DFT results

According to DFT (PBE), In<sub>3</sub>Al<sub>2</sub>P<sub>5</sub> [Imm2] has a hole conductivity effective mass (directional harmonic mean) of 0.245 mₑ.

At the LAK level, MnFe<sub>2</sub>Ni<sub>9</sub> [Cmmm] (+3% isotropic strain within the (100) plane) shows a mean density of states in a window of roughly ±0.4 eV centred on E<sub>F</sub> of 0.417 states/eV per atom, a spin polarization ratio near the Fermi energy of -40.04 % and a highest spin magnetic moment among all atomic sites of 3.693 Bohr magnetons.

At the GFN1-xTB (tight binding) level, AlB<sub>7</sub>P<sub>8</sub> [P-6m2] (at 4.5 GPa) shows a volume of 14.9 A^3/atom.

According to PBE+D3(BJ), LiAgSe [F-43m] has a polycrystalline shear modulus in the Voigt-Reuss-Hill approximation of 16.65 GPa, a Hill Young's modulus E<sub>H</sub> of 45.30 GPa, a c<sub>11</sub> of 72.69 GPa, a c<sub>12</sub> of 45.07 GPa and a c<sub>44</sub> of 18.86 GPa.

According to DFT (PBE), MgPdF<sub>4</sub> [Cmmm] (-1% isotropic strain within the (010) plane) has a mean density of states in a window of roughly ±0.2 eV centred on E<sub>F</sub> of 0.893 states/eV per atom, an E<sub>strained</sub> − E<sub>unstrained</sub> of 1.832 meV per atom and a direction-averaged in-plane stress σ<sub>ip</sub> (positive for tension) of -1.956 GPa.

At the DFT-LDA level, TiSnS<sub>4</sub> [P-3m1] (+2.4% isotropic strain within the (0001) plane) (remark: doubtful: the gap is so narrow that the bands may be crossed or inverted) shows a theoretical E<sub>g</sub> of 0.11 eV.

At the DFT-LDA level, In<sub>2</sub>GaAlO<sub>6</sub> [P-6m2] shows a bulk modulus K of 207 GPa.

At the r2SCAN meta-GGA level, PdS<sub>2</sub> (palladium disulfide) [Pa-3] (at the lattice parameters of PdSe<sub>2</sub>) shows a theoretical E<sub>g</sub> of 0.00 eV. Experimentally, unstrained PdS2 (Pbca) has a band gap of 0.7 eV.

At the DFT (PBE) level, CoAl2 [P-3m1] (spins ferromagnetic) shows a net magnetic moment μ of 0.17 Bohr magnetons per atom.

At the Tersoff (force field) level, Ge<sub>2</sub>Si [P3m1] (biaxially strained by +4.5% in the (0001) plane, cell otherwise fixed) shows an E<sub>strained</sub> − E<sub>unstrained</sub> of 52.09 meV per atom and a direction-averaged in-plane stress σ<sub>ip</sub> (positive for tension) of 7.724 GPa.

At the DFT (PBE) level, LaNi7In6 [Ibam] shows a net magnetic moment μ of 0.00 Bohr magnetons per atom.

At the DFT (PBE) level, NbMnN [I-4m2] (at the lattice parameters of VMnN) shows a mean density of states in a window of roughly ±0.2 eV centred on E<sub>F</sub> of 0.548 states/eV per atom, a spin polarization ratio near the Fermi energy of 4.56 % and a highest spin magnetic moment among all atomic sites of 1.626 Bohr magnetons.

According to GW (G0W0@PBE), TiNiSi [F-43m] (+1.6% uniaxial strain parallel to [111]) has a theoretical E<sub>g</sub> of 1.04 eV.

At the HSEsol level, NbZrHfVO8 [I-4, #82] (at 4.5 GPa) shows a theoretical E<sub>g</sub> of 2.45 eV.

According to LAK, Sr<sub>2</sub>CdFeO<sub>4</sub> [I4/mmm] (-2.4% isotropic strain within the (100) plane) has a net magnetic moment μ of 0.48 Bohr magnetons per atom.

According to RPBE, Tl<sub>2</sub>Te<sub>5</sub> [I4/m] has a formation enthalpy of -0.07 eV per atom.

According to DFT (PBEsol), HfTiB<sub>2</sub> [Pmc2<sub>1</sub>] (-1.5% isotropic strain within the (001) plane) has a theoretical E<sub>g</sub> of 0.00 eV.

According to DFT (PBEsol), Ti<sub>3</sub>Mo<sub>2</sub>Cu<sub>5</sub> [P3m1] (at 10 GPa) has a mean density of states in a window of roughly ±0.2 eV centred on E<sub>F</sub> of 0.888 states/eV per atom.

According to DFT (PBEsol), In<sub>3</sub>ScN<sub>4</sub> [P3m1] has a hole conductivity effective mass (directional harmonic mean) of 0.312 mₑ, a polycrystalline shear modulus in the Voigt-Reuss-Hill approximation of 51.11 GPa, a Hill Young's modulus E<sub>H</sub> of 136.6 GPa, a c<sub>11</sub> of 220.1 GPa and a c<sub>12</sub> of 114.7 GPa.

At the optB88-vdW level, MnFe<sub>3</sub>Ge<sub>8</sub> [C222] shows a theoretical E<sub>g</sub> of 0.00 eV.

At the PET-MAD-S 1.6 (machine-learned potential) level, Pb2SnHgTe4 [P4/mmm] (+4.5% biaxial strain in the (110) plane, other dimensions held) shows an E<sub>strained</sub> − E<sub>unstrained</sub> of 34.48 meV per atom and a direction-averaged in-plane stress σ<sub>ip</sub> (positive for tension) of 3.289 GPa.

According to HSE06@PBE, K6TaNbSe16 [C2] (+2% biaxial strain in the (001) plane) has a theoretical E<sub>g</sub> of 1.63 eV.

At the DFT (PBEsol) level, RuV<sub>3</sub>O<sub>8</sub> [Cmmm] shows a mean density of states in a window of roughly ±0.4 eV centred on E<sub>F</sub> of 0.544 states/eV per atom and a spin polarization ratio near the Fermi energy of 21.53 %.

According to DFT (PBEsol), PdTe<sub>2</sub> (palladium ditelluride) [P-3m1] (at 1 GPa) has a mean density of states in a window of roughly ±0.2 eV centred on E<sub>F</sub> of 0.493 states/eV per atom.